Calculated properties

Q: What does r2SCAN+rVV10 give for Ba2PBr (space group R-3m)?
A: The formation energy is -1.85 eV/atom.

Q: What does DFT-r2SCAN give for NaCl-type DySe?
A: The formation energy is -2.02 eV/atom.

Task: estimate the DFT-r2SCAN result for Gd2Ru2O7 (space group Fd-3m).
Answer: formation energy -2.40 eV/atom

Task: estimate the r2SCANh result for RbAg3Te2 (space group C2/m).
Answer: formation energy -0.52 eV/atom

Q: What does DFT-r2SCAN give for SrAu11Ge (space group C2/m)?
A: The formation energy is -0.19 eV/atom.

Q: What does DFT-r2SCAN give for Y2Ge2O7 (space group C2/m)?
A: The formation energy is -2.82 eV/atom.

Task: estimate the DFT-HSE06 result for Tl2HgSnTe4 (space group I-42m).
Answer: formation energy -0.31 eV/atom

Q: What does DFT-r2SCAN give for ZnTiN2 (space group P63/mmc)?
A: The formation energy is -0.76 eV/atom.

Q: What does DFT-r2SCAN give for CaTi(SO4)3 (space group R3c)?
A: The formation energy is -2.06 eV/atom.

Q: What does r2SCAN+rVV10 give for U2PdC2 (space group I4/mmm)?
A: The formation energy is -0.31 eV/atom.

Task: estimate the DFT-r2SCAN result for L10 MnAl.
Answer: formation energy -0.33 eV/atom
In experiments on MnAl (phase not stated), the formation enthalpy is -43.4 kJ/mol.

Task: estimate the r2SCAN+rVV10 result for Ca2Zn5Ge3 (space group Ibam).
Answer: formation energy -0.40 eV/atom

Task: estimate the DFT-r2SCAN result for ordered In0.5GaAl0.5O3 (space group P-1).
Answer: formation energy -2.29 eV/atom

Q: What does r2SCAN+rVV10 give for CsCdP (space group P4/nmm)?
A: The formation energy is -0.49 eV/atom.

Task: estimate the DFT-r2SCAN result for ordered Mg0.5Zn0.5Au (space group Fm-3m) (treated as non-magnetic).
Answer: formation energy -0.43 eV/atom

Task: estimate the DFT-r2SCAN result for CaPd2Al3 (space group P6/mmm).
Answer: formation energy -0.76 eV/atom

Q: What does DFT-r2SCAN give for Sc2Hf3N4 (space group C2/m)?
A: The formation energy is -1.83 eV/atom.

Q: What does DFT-HSE06 give for CaWO4 (space group P2/c)?
A: The formation energy is -2.64 eV/atom.
In the lab, CaWO4 (I41/a) shows a formation enthalpy of -1645 kJ/mol (298 K, Barin's thermochemical tables).

Q: What does DFT-r2SCAN give for In3SnO6 (space group R-3)?
A: The formation energy is -1.70 eV/atom.

Task: estimate the DFT-r2SCAN result for Zr16C (space group P-3m1) (treated as non-magnetic).
Answer: formation energy -0.10 eV/atom

Q: What does r2SCAN+rVV10 give for Bi16Ge16TcTe47 (space group P1)?
A: The formation energy is -0.14 eV/atom.

Q: What does DFT-r2SCAN give for Zn4SeS3 (space group P-43m)?
A: The formation energy is -0.94 eV/atom.

Q: What does r2SCANh give for Ba3Sn13O16 (space group P-6) (no spin)?
A: The formation energy is -1.67 eV/atom.

Task: estimate the DFT-r2SCAN result for Ag2Au8In (space group C2/m).
Answer: formation energy -0.06 eV/atom

Task: estimate the DFT-r2SCAN result for La2Sb (space group I4/mmm).
Answer: formation energy -1.08 eV/atom
Measurements on La2Sb (I4/mmm) find a formation enthalpy of -293.8 kJ/mol, or -1.015 eV/atom (300 K, direct-reaction isoperibol calorimetry).

Task: estimate the DFT-r2SCAN result for TiGeSi (space group Fdd2).
Answer: formation energy -0.43 eV/atom

Q: What does DFT-HSE06 give for Na2GeTeO6 (space group R3)?
A: The formation energy is -1.55 eV/atom.

Q: What does DFT-r2SCAN give for CaW2O6 (space group Pnma)?
A: The formation energy is -2.54 eV/atom.

Q: What does r2SCAN+rVV10 give for VSb7As24Te48 (space group Cm)?
A: The formation energy is -0.03 eV/atom.

Task: estimate the DFT-r2SCAN result for LuZnGe2 (space group P4/mmm).
Answer: formation energy -0.36 eV/atom

Q: What does DFT-r2SCAN give for Tb3Pt2In3 (space group P-62m)?
A: The formation energy is -1.02 eV/atom.

Q: What does r2SCAN+U give for rocksalt CrN?
A: The formation energy is -0.64 eV/atom.
Experimentally, it has a formation enthalpy of -29 kcal/mol, or -0.629 eV/atom (298 K).